Calculated properties

Calculations on In2N3Ti5 (R-3m, no. 166) with phonons alone in r2SCAN, at 300 K yield a r2SCAN electron mean free path at 300 K, including any spin-orbit correction of 3.7 nm and an electron-phonon resistivity ρ_e-ph at T = 300 K of 59.30 micro-ohm cm.

With r2SCAN, we obtain for a (1-10) slab of Al11NO15 (P1, no. 1) (remark: may be polar) a specific surface energy of 1.72 J m-2.

Calculations on a (0001) slab of LuO2Rb (R-3m, no. 166) with r2SCAN yield a specific surface energy of 0.63 J m-2.

With r2SCAN, we obtain for Cr2Zr (Cmcm, no. 63) a V/N of 16.6 Å3/atom. Experiment gives Cr2Zr (Fd-3m) a volume of 15.65 Å³/atom (diffraction).

Calculations on a (11-1) slab of LaO4Y (Cm, no. 8) with r2SCAN yield a specific surface energy of 0.77 J m-2.

Calculations on B8 baria with r2SCAN0 (remark: without LO-TO splitting) yield a highest optical phonon frequency at Γ of 448 cm^-1. Measurements on BaO (Fm-3m) find a highest zone-centre phonon of 146 cm⁻¹ (infrared TO mode).

With r2SCAN, for the best-conducting or the mean polarisation, we obtain for YAlC (Cmcm) (remark: above a zero of ε1 at 1.11 eV that is too damped to count) a lowest plasmon excitation energy (polarization-averaged or polarized along the best-conducting direction) of 16.75 eV.

Calculations on the (11-20) surface of HfCoGa (P-62m) with r2SCAN yield a specific surface energy of 2.19 J m-2.

Calculations on a (101) slab of SSe2Sr3 (Cc, no. 9) with r2SCAN+rVV10 yield a specific surface energy of 0.54 J m-2.

Calculations on CSe4Y5 (I4/m, no. 87) with r2SCAN, for the best-conducting or the mean polarisation yield a lowest plasmon excitation energy (polarization-averaged or polarized along the best-conducting direction) of 1.90 eV.

With r2SCAN, we obtain for a (100) slab of SSiTe (P21/c, no. 14) a valence band maximum below the vacuum level of 5.88 eV.

Calculations on CuInLa2S5 (Pnma, no. 62) with HSE06 yield a lattice thermal conductivity (LTC) along the highest-LTC direction, HSE06-BTE, 300 K of 1.59 W/m·K.

With r2SCAN, we obtain for GdNpTe4 (Imm2, no. 44) (remark: the magnetic order is undecided) a net magnetic moment μ of 1.76 μB per atom.

Calculations on Ta5N6 (P63/mcm) with r2SCAN yield a compression modulus of 309 GPa. Experimentally, Ta5N6 (P63/mcm) has a bulk modulus of 287 GPa (powder, synchrotron XRD in a diamond anvil cell to 41 GPa).

Calculations on BKMgO3 (P213, no. 198) with HSE06 yield a net magnetic moment μ of 0.00 μB per atom.

With HSE06, we obtain for K2NiP2 (Cmcm, no. 63) a computed VBM–CBM gap of 1.91 eV.